DFT results

1. α-silver antimony disulfide [C2/c, #15]: r2SCAN+rVV10 average volume per atom 23.2 Å³ per atom [observed: volume = 23.17 Å³/atom (diffraction)]
2. Co2OBr2 [I-4m2, #119]: r²SCAN D_calc 4.74 g/cm^3, energy above the convex hull of competing phases 97 meV atom⁻¹, cohesive energy 3.76 eV/atom
3. Sr2RhSbO6 [P21/c, #14]: r2SCAN+rVV10 average volume per atom 12.5 Å³ per atom
4. LiPdSi [P4/nmm, #129]: r²SCAN average volume per atom 16.9 Å³ per atom
5. Li4MgP2 [R-3m, #166]: r²SCAN D_calc 1.81 g/cm^3, energy above the convex hull of competing phases 75 meV atom⁻¹, cohesive energy 2.88 eV/atom
6. K2LiLuCl6 [Fm-3m]: r2SCAN+rVV10 bulk modulus B 28 GPa
7. Fe3NiBeSi3 [R3, #146]: r²SCAN G 122.2 GPa, Young's modulus E 305 GPa
8. barium cuprate [Cmcm, #63]: HSE E_f -1.70 eV/atom
9. Fe2VO5 [C2/m, #12]: r2SCAN+rVV10 largest local moment 3.54 Bohr magnetons, magnetization 0.05 T, absolute DOS spin polarization at E_F 16 %, energy of the lowest non-ferromagnetic order relative to the ferromagnetic state -47 meV per magnetic atom
10. SrCaAg2Bi2 [P3m1]: HSE06+D3 E_f -0.73 eV/atom
11. MnFeIr4 [P4/mmm, #123]: r²SCAN magnetic moment per atom 0.00 μB/atom
12. ErPt2Al [R-3m, #166]: GGA-PBE (remark: 4f moments left out) magnetic moment per atom 0.00 μB/atom
13. CaLaAl2 [Amm2, #38]: r²SCAN E_f -0.33 eV/atom
14. Lu3Ge4 [Cmcm]: r²SCAN D_calc 9.37 g/cm^3, energy above the convex hull of competing phases -13 meV atom⁻¹, cohesive energy 4.84 eV/atom, DOS at E_F 0.25 per eV per atom
15. NaMgGaF6 [R3, #146]: r2SCAN+U average volume per atom 12.1 Å³ per atom
16. CoOsIr [P-3m1, #164]: GGA-PBEsol D_calc 18.80 g/cm^3, DOS at E_F 0.93 per eV per atom